Computed values

VO(HPO₄)·4H₂O (P1̄)
functional: r2SCAN+U+rVV10
volume: 8.3 Å3/atom

CaIn(PO4)2 (C2/m)
functional: r2SCAN meta-GGA
volume: 13.0 Å3/atom

CaEr₂S₄ (Pnma)
functional: r2SCAN meta-GGA
volume: 23.1 Å3/atom

C₁₀H₁₂N₂O₃S (P1̄)
functional: r2SCAN+rVV10
volume: 9.2 Å3/atom

CaIn₂Sn₆ (C2/m)
functional: r2SCAN meta-GGA
volume: 27.4 Å3/atom

PdIn₆Sn₂ (Amm2)
functional: r2SCAN meta-GGA
volume: 24.9 Å3/atom

ScInS2 (P63/mmc)
functional: r2SCAN meta-GGA
volume: 22.5 Å3/atom

NaBiWO₄(SeO₄) (I4̄)
functional: r2SCAN meta-GGA
volume: 13.0 Å3/atom

NiInZrS₃ (P1̄)
functional: r2SCAN meta-GGA
volume: 20.8 Å3/atom

PdAl5 (I4/mcm)
functional: r2SCAN meta-GGA
volume: 16.8 Å3/atom

La3NiSn3 (C2/m)
functional: r2SCAN meta-GGA
volume: 28.2 Å3/atom

SrAuZn₂Al (Imm2)
functional: r2SCAN meta-GGA
volume: 20.8 Å3/atom

NbNi₅ (F4̄3m)
functional: r2SCAN meta-GGA
volume: 11.6 Å3/atom

YPd₆As₄ (P6̄m2)
functional: r2SCAN meta-GGA
volume: 16.9 Å3/atom

Sc₃Zr₃MnSb₂ (P6̄2m)
functional: r2SCAN meta-GGA
volume: 22.5 Å3/atom

Ba₃GeO (I4/mcm)
functional: r2SCAN+rVV10
volume: 30.4 Å3/atom

CdInF3 (C2/m)
functional: r2SCAN+rVV10
volume: 16.3 Å3/atom

Bi₂SeCl₂ (C2/m)
functional: r2SCAN+rVV10
volume: 30.4 Å3/atom

RbCuPdS₅ (P2₁/m)
functional: r2SCAN meta-GGA
volume: 22.2 Å3/atom

HBr phase III (Cmc21)
functional: r2SCAN+rVV10
volume: 21.5 Å3/atom
measured: volume = 23.36 Å³/atom (diffraction)

NiCu₅ (Cmmm)
functional: r2SCAN meta-GGA
volume: 11.2 Å3/atom

SrRhGa₂ (Pnma)
functional: r2SCAN meta-GGA
volume: 20.1 Å3/atom

Pd6AuIn2 (C2/m)
functional: r2SCAN meta-GGA
volume: 16.3 Å3/atom

Ca₂NbN₃ (Cmce)
functional: r2SCAN meta-GGA
volume: 15.5 Å3/atom

Ag5Ga3 (Pmm2)
functional: r2SCAN meta-GGA
volume: 17.0 Å3/atom

C₈H₈DyNO₉ (P1̄)
functional: r2SCAN+rVV10
volume: 10.0 Å3/atom

Y₃Rh₇Pd₂ (R3̄m)
functional: r2SCAN meta-GGA
volume: 17.3 Å3/atom

Sr₃In₄Ga₂ (C2/m)
functional: r2SCAN meta-GGA
volume: 28.8 Å3/atom

CsLi₆TaO₆ (R3̄m)
functional: r2SCAN meta-GGA
volume: 10.5 Å3/atom

FePd₂Pt₆ (P4₂/mnm)
functional: r2SCAN meta-GGA
volume: 14.9 Å3/atom

Sr₃FeRhO₇ (I4mm)
functional: r2SCAN+U
volume: 12.8 Å3/atom

Ru₄Rh₇Pt (P1̄)
functional: r2SCAN meta-GGA
volume: 13.8 Å3/atom